DFT results

| crystal | space group | system | method | remark | result | experiment |
|---|---|---|---|---|---|---|
| ZnAl2O4 spinel | Fd-3m | -1% uniaxial strain along [110] | PBEsol | - | strain energy 0.903 meV atom⁻¹; uniaxial stress (tension positive) -2.846 GPa | - |
| distrontium silicate | I4/mmm | - | B3LYP | - | calculated lowest direct band-gap energy E_dir 6.730 eV | - |
| tungsten aluminum molybdenum carbide (WAl₂Mo₂C₅) | R3m | - | GAM | - | average DOS within approximately ±0.2 eV of the Fermi level 0.388 states/eV per atom | - |
| lithium scandium bismuth oxide (LiSc₂BiO₆) | R3 | -0.75% isotropic strain within the (0001) plane | PBEsol | - | strain energy 1.086 meV atom⁻¹; mean in-plane stress σ∥ (positive = tensile) -1.970 GPa | - |
| Ir₄SiGe | Pmn2₁ | under +5.4% shear between [100] and [001] | HISS | - | average DOS within approximately ±0.4 eV of the Fermi level 0.298 states/eV per atom; strain energy 16.59 meV atom⁻¹; shear stress σs 7.149 GPa | - |
| lithium iridium sodium oxide (LiIr₂NaO₆) | R3 | - | PBEsol | - | enthalpy of formation -1.12 eV/atom | - |
| intermetallic ZnCuAg₃ | Cm | in the ZnAuAg₃ lattice | r2SCAN | - | mean nearest-neighbor separation 2.746 angstrom; Cu-site bond length averaged over the 12 nearest neighbours 2.851 angstrom | - |
| SnTeS₄ | P-1 | P-1 chemical order, 58% hetero-pairs | HSE06+D3 | - | energy per atom referenced to the C2/m atomic arrangement -5.870 meV atom⁻¹ | - |
| cobalt monogermanide | P6₃/mmc | P63/mmc before relaxation | HSE12s | - | calculated bandgap 0.00 eV | CoGe (P213): band gap 0 eV (metallic, no gap) |
| 8H-zinc monosulfide | - | -1.2% isotropic strain within the (11-20) plane | Stillinger-Weber (force field) | - | mean atomic volume 19.6 Å^3/atom | unstrained ZnS (8-layer polytype, P63mc): volume 19.71 Å³/atom (diffraction) |
| cesium tin lead selenide (Cs₂SnPbSe₆) | P1 | -1% isotropic strain within the (001) plane | PBEsol | doubtful | directional harmonic mean hole mass ⟨1/mh*⟩⁻¹ 1.607 m_0 | - |
| In₃B₂As₂Sb₃ | Cm | - | r2SCAN | - | enthalpy of formation 0.13 eV/atom | - |
| calcium manganese oxide (CaMnO₂) | P4/mmm | - | PBEsol+DMFT | not the ground state | maximum PM-phase persistent d-shell moment 4.473 μ_B; maximum instantaneous local moment of a d shell 4.537 μ_B | - |
| gamma-CuBr | F-43m | - | GW (G0W0 from PBE) | - | calculated bandgap 1.02 eV | band gap 3.08 eV (γ, cubic, direct, at low temperature) |
| vanadium silicide (V₂Si) | I4/mcm | - | MACE-MPA-0 (machine-learned potential) | - | bulk modulus B 179 GPa | - |
| intermetallic CrPd₂ | P2₁/m | -1.2% isotropic strain within the (001) plane | PBEsol | - | average DOS within approximately ±0.4 eV of the Fermi level 1.129 states/eV per atom; maximum local spin moment 2.740 μ_B; strain energy 3.089 meV atom⁻¹; mean in-plane stress σ∥ (positive = tensile) -2.918 GPa | - |
| RbLi₂BrCl₂ | Immm | - | PBEsol | doubtful: two programs disagree under PBEsol | static k value 31.8 | - |
| intermetallic CoPdNi₅ | Imm2 | - | PBEsol | - | mean atomic volume 11.1 Å^3/atom | - |
| Ga₅AlB₂N₈ | P3m1 | pressure: 6 GPa | HSE06 | - | calculated lowest direct band-gap energy E_dir 4.154 eV; directional harmonic mean hole mass ⟨1/mh*⟩⁻¹ 0.669 m_0 | - |
| Ga2B2As3Sb | P3m1 | - | HSE06 | - | average DOS within approximately ±0.2 eV of the Fermi level 0.135 states/eV per atom | - |
| Na₅CuO₂Te | P4/mmm | - | MACE-MPA-0 (machine-learned potential) | - | mean atomic volume 21.3 Å^3/atom | - |
| cadmium manganese selenide (CdMnSe₂) | Cm | - | r2SCAN | - | volumetric mass density 5.000 g/cm³; mean nearest-neighbor separation 2.566 angstrom; a 7.324 angstrom; unit-cell edge length b 4.259 angstrom; unit-cell parameter c 7.345 angstrom; lattice parameter β (conventional cell) 109.4 ° | - |
| Sr2RhZn | P21/m | - | r2SCAN | - | average DOS within approximately ±0.2 eV of the Fermi level 0.417 states/eV per atom | - |
| A-type Y2O3 | P-3m1 | -3.6% uniaxial strain along [1-100] | AM05 | - | calculated lowest direct band-gap energy E_dir 4.451 eV | unstrained Y2O3 (Ia-3): optical gap 5.61 eV (polycrystal, Tauc analysis of the UV absorption edge) |
| intermetallic Fe₅Co₂Ni₅ | C2/m | - | r2SCAN+rVV10 | doubtful: it includes the strain energy of another functional's geometry | enthalpy of formation -0.06 eV/atom | - |
| ZnAs₂F₁₂ | P-1 | pressure: 1.5 GPa | optB88-vdW | doubtful | directional harmonic mean hole mass ⟨1/mh*⟩⁻¹ 4.849 m_0 | - |
| InAsSSe₂ | P3m1 | - | rev-vdW-DF2 | - | calculated bandgap 0.39 eV | - |
| C₆H₁₀Cl₄N₄Pd | P-1 | - | HSE06+D3 | - | calculated lowest direct band-gap energy E_dir 3.621 eV | - |
| intermetallic MnPt₂Ni₃ | Pmmm | - | PET-OMat-S (machine-learned potential) | - | isotropic shear modulus μ (Hill approximation) 77.61 GPa; modulus of elasticity (Hill average) 203.0 GPa; ν (Hill average) 0.308; longitudinal acoustic velocity (polycrystalline average) 4.576 km/s; polycrystalline transverse sound velocity 2.412 km/s; θD from the mean sound velocity 342.4 K | - |
| intermetallic Ti₂Co₃Zn | R-3m | - | r2SCAN | - | enthalpy of formation -0.12 eV/atom | - |
| magnesium metasilicate ilmenite | - | +3% isotropic strain within the (11-20) plane | LDA | - | median optical transition energy 12.48 eV | - |
| intermetallic Zn₄Pd₆SnPb | C2/m | in the Mg₄Pd₆SnPb lattice | SOGGA11 | - | average DOS within approximately ±0.4 eV of the Fermi level 0.412 states/eV per atom | - |